PET-OMAD-S (machine-learned potential) predicts that tetragonal ScZrN2 (space group P4/mmm) has a volume of 11.4 Å³/atom.
HSE06 predicts that Zr6IrPd (space group I4/mmm) has a volume of 20.4 Å³/atom.
MACE-MPA-0 (machine-learned potential) gives cubic SrCaAuSb (space group F-43m) a volume of 29.0 Å³/atom.
HSE06 predicts that Hf4PbGe (space group I422) has a volume of 21.2 Å³/atom.
HSE06 predicts that MgZn3O2S2 (space group Pmm2) has a highest zone-centre vibration of the computed cell of 566.3 cm⁻¹.
PET-OMat-S (machine-learned potential) predicts that orthorhombic Sr2MgAu (space group Amm2) has a bulk modulus of 23 GPa.
GFN1-xTB (tight binding) gives monoclinic Cu2HgCl2Br2 (space group C2) (remark: without LO-TO splitting) a top optical phonon of 245 cm-1.
HISS+SOC predicts that Hf3Si3N8 (space group R-3m) has a bulk modulus of 269 GPa.
SevenNet-l3i5 (machine-learned potential) predicts that hexagonal Hf2S (space group P6_3/mmc) (+2.4% [11-20] uniaxial strain) has an energy relative to the unstrained cell of 4.202 meV/atom and a uniaxial stress, positive in tension of 2.891 GPa.
SevenNet-0 (machine-learned potential) gives rhombohedral CdPbO3 (space group R-3) (remark: without LO-TO splitting) a top optical phonon of 499 cm-1.
HSE06 gives trigonal CaMg2N2 (space group P-3m1) ([0001] axis strained by -2.25%, remaining dimensions unchanged) a calculated smallest direct gap of 3.425 eV. Experimentally, unstrained CaMg2N2 (P-3m1) has a band gap of 3.25 eV (powder, optical reflectance).
PET-OMat-S (machine-learned potential) gives monoclinic Na2Li2ZrO4 (space group C2/m) a volume of 12.4 Å³/atom.